Computed values

Ta5Cr [Cmmm]
functional: SevenNet-l3i5 (machine-learned potential)
volume: 17 Å^3/atom

RhAl<sub>6</sub>Ge<sub>2</sub> [P-62m]
functional: r²SCAN+SOC
volume: 16 Å^3/atom

RhAl<sub>3</sub>S<sub>6</sub> [R-3]
functional: SevenNet-l3i5+D3(BJ) (machine-learned potential)
volume: 17 Å^3/atom

ordered Ta<sub>0.5</sub>Nb<sub>2.5</sub>In [I4/mmm]
functional: r²SCAN
volume: 19 Å^3/atom

NbAu<sub>5</sub> [P2/m]
functional: optPBE-vdW
volume: 18 Å^3/atom

TiCl<sub>2</sub> [Fmm2]
functional: HSE06+D3
volume: 19 Å^3/atom

Nb6TeSe [Pm-3]
functional: r²SCAN
volume: 18 Å^3/atom

Ba<sub>9</sub>BiAs<sub>2</sub>O<sub>3</sub> [P-3m1]
functional: MACE-MPA-0 (machine-learned potential)
volume: 33 Å^3/atom

Zr5C2N3 [I4/mmm]
functional: r²SCAN+rVV10
volume: 12 Å^3/atom

beta-cristobalite SiO<sub>2</sub> [I-42d]
functional: vdW-DF3-opt2
volume: 15 Å^3/atom
experiment: SiO2 (P3221): volume 12.55 Å³/atom (diffraction)

Au<sub>5</sub>SnAs<sub>2</sub> [Immm]
functional: PET-MAD-S 1.6 (machine-learned potential)
volume: 20 Å^3/atom

BaMo<sub>2</sub>O<sub>6</sub> [C2/m]
functional: r²SCAN
volume: 15 Å^3/atom

SrScAgTe<sub>3</sub> [Cmcm]
functional: PET-OMat-S+D3(BJ) (machine-learned potential)
volume: 28 Å^3/atom

CuFe<sub>4</sub>Pd<sub>2</sub>Ni [P4/mmm]
functional: GGA-PBEsol
volume: 12 Å^3/atom

Fr3KBr4 [Cmmm]
functional: r²SCAN
volume: 48 Å^3/atom

Mn<sub>4</sub>Fe<sub>4</sub>PdPtNi<sub>2</sub> [Cm]
functional: MACE-MPA-0 (machine-learned potential)
volume: 13 Å^3/atom